First-principles data

ordered Hf<sub>1.5</sub>Ti<sub>0.5</sub>Rh [P4mm]
functional: HSE06
heat of formation: -0.71 eV per atom

TaNbAl4 [F-43m]
functional: r2SCAN
heat of formation: -0.29 eV per atom

LaYCuZn [F-43m]
functional: AM05
heat of formation: -0.12 eV per atom

CaAl<sub>2</sub>Cu<sub>4</sub> [I4/mmm]
functional: PBEsol
heat of formation: -0.23 eV per atom

AsTaO<sub>4</sub> [Cm]
functional: SevenNet-l3i5 (machine-learned potential)
heat of formation: -2.05 eV per atom

HfInZn [P4/nmm]
functional: HSE06
remark: doubtful: it includes the strain energy of another functional's geometry
heat of formation: -0.01 eV per atom

MgHfAu4Zn2 [P4/mmm]
functional: PBEsol
heat of formation: -0.42 eV per atom

Fr<sub>2</sub>RbBiF<sub>6</sub> [Fm-3m]
functional: LAK
remark: doubtful: it includes the strain energy of another functional's geometry
heat of formation: -2.90 eV per atom

ordered Mg<sub>0.5</sub>Zn<sub>0.5</sub>Zr [P4/mmm]
functional: LDA
heat of formation: -0.09 eV per atom

LaTiAlGe<sub>2</sub> [I-4m2]
functional: r2SCAN
heat of formation: -0.68 eV per atom

Ga<sub>3</sub>Al<sub>3</sub>B<sub>2</sub>Sb<sub>8</sub> [R3m]
functional: PET-MAD-S 1.6 (machine-learned potential)
heat of formation: 0.01 eV per atom

CuInS2 [P3m1]
functional: PET-OMat-S+D3(BJ) (machine-learned potential)
heat of formation: -0.48 eV per atom
measured: CuInS2 (I-42d): formation enthalpy -222 kJ/mol (give or take 0.034, from 902 to 1,110 K, by Knudsen-cell mass spectrometry)